In the lab, undoped SbSeI (Pnma) shows a band gap of 1.7 eV (powder, diffuse reflectance). We ran r²SCAN+D4 on a S_{I} center in antimony selenide iodide (space group No. 14) (1 in 12) and found that its theoretical width of the largest electronic gap close to EF is 1.551 eV and its theoretical E_gap (HOMO-LUMO) is 0.000 eV.

When Ti3InS6 (space group No. 148) is calculated with r²SCAN+D3(BJ)-ATM, the V/N is 22.2 Å³ per atom.

When a (101) film of NbRh (about 11 Å thick) is calculated with optB86b-vdW, the near-Fermi-level density of states (DOS, window half-width ≈ 0.2 eV) is 0.742 states/eV per atom.

When Y2CBr2 (space group No. 166) is calculated with r²SCAN+D3(BJ)-ATM (remark: doubtful), the direction-averaged hole mass mh (harmonic mean) is 0.989 m0.

We ran LDA on the (110) surface of Ta2WMn (space group No. 225) (4.4 Å film) (remark: doubtful: it includes the strain energy of another functional's geometry) and found that its surface energy σ is 3.33 J/m^2.

When HfPtPd2 (space group I4/mmm) is calculated with PBEsol, the bulk modulus is 215 GPa.

We ran rev-vdW-DF2 on Ta5V2C7 (space group No. 166) and found that its near-Fermi-level density of states (DOS, window half-width ≈ 0.4 eV) is 0.390 states/eV per atom.

We ran HSE06 on the (100) surface of TaMo6 (space group No. 139) (6.3 Å film) (remark: doubtful: the cells may differ in a second way, such as a distortion that only some of them made, so their differences needn't come from the stated change) and found that its near-Fermi-level density of states (DOS, window half-width ≈ 0.2 eV) is 0.668 states/eV per atom.

When the (11-20) surface of barium iridium trioxide (space group No. 186) (11.4 Å film) is calculated with HSE06 (remark: doubtful: it includes the strain energy of another functional's geometry), the surface energy σ is 0.53 J/m^2.

We ran HSE06 on a Lu_{Y} center in Y2ScAlO6 (space group No. 14) (1 in 8) and found that its ΔE_sub is 0.23 eV.

When a W_{Mo} center in Rb3NaMo2O8 (space group No. 164) (1 in 6) is calculated with r2SCAN, the cell parameter a is 6.131 angstrom, the unit-cell parameter c is 7.890 angstrom, the mean distance between the dopant and its 4 nearest neighbours is 1.781 angstrom and the change in cell volume per atom is 0.162 %.

We ran PBE0+SOC on a Zr_{Hf} center in HfRh3B (space group No. 221) (1 in 7) and found that its theoretical width of the largest electronic gap close to EF is 0.676 eV and its theoretical E_gap (HOMO-LUMO) is 0.676 eV.

We ran HSE06 on Sr3LaAg2Zn2 (space group No. 8) and found that its theoretical energy gap is 0.00 eV.

When a Ga_{Al} center (site 5 of 5) in ordered AlP0.8Sb0.2 (space group No. 8) (1 in 25) is calculated with LDA (remark: doubtful: it includes the strain energy of another functional's geometry), the ΔE_sub is 0.20 eV.

We ran PBEsol on La2S2Po (space group No. 164) and found that its stiffness matrix element C13 is 39.93 GPa, its stiffness matrix element C33 is 78.69 GPa, its stiffness matrix element C44 is 33.85 GPa and its isotropic Poisson ratio (VRH) is 0.315.

When the (010) surface of LaVOSe2 (space group No. 12) (3.9 Å film) is calculated with PBEsol, the near-Fermi-level density of states (DOS, window half-width ≈ 0.2 eV) is 0.318 states/eV per atom, the spin polarization near the Fermi level is 99.97 % and the maximum spin magnetic moment on a single atom is 1.783 μB.

When a Ni_{Zn} center (next to 6 La and 3 Mg) in MgLaZn (space group No. 157) (1 in 9) is calculated with MS0 (remark: doubtful: it includes the strain energy of another functional's geometry), the ΔE_sub is 0.31 eV.

When the (11-20) surface of Sr2NiGe (space group No. 160) (10.5 Å film) is calculated with r2SCAN, the near-Fermi-level density of states (DOS, window half-width ≈ 0.2 eV) is 0.848 states/eV per atom.

We ran PBEsol on Te substituting for Al in AgAlS2 (space group P3m1) (25% Te) and found that its cell parameter a is 3.630 angstrom, its unit-cell parameter c is 6.688 angstrom, its mean distance between the dopant and its 6 nearest neighbours is 2.699 angstrom and its change in cell volume per atom is 6.769 %.

When La2Al2PbGe3 (space group P3m1) is calculated with PBEsol, the ΔEf is -0.45 eV atom⁻¹.

When Ta4C2Se3S (space group No. 6) is calculated with rVV10, the ΔEf is -0.80 eV atom⁻¹.

We ran HSE06 on the (110) surface of Sc3Pd2Cu (space group No. 123) (4.6 Å film) (remark: doubtful: it includes the strain energy of another functional's geometry) and found that its surface energy σ is 1.26 J/m^2.

When an In_{Pb} center (site 2 of 2) in Pb6Se5 (space group No. 12) (1 in 18) is calculated with r2SCAN (remark: doubtful: the cells may differ in a second way, such as a distortion that only some of them made, so their differences needn't come from the stated change), the cell parameter a is 7.423 angstrom, the lattice parameter b is 12.91 angstrom, the unit-cell parameter c is 7.496 angstrom, the mean distance between the dopant and its 5 nearest neighbours is 3.193 angstrom and the change in cell volume per atom is 0.600 %.

When the (110) surface of MgRhCuSn (space group No. 216) (6.7 Å film) is calculated with r²SCAN+SOC (remark: doubtful: it includes the strain energy of another functional's geometry), the surface energy σ is 1.03 J/m^2.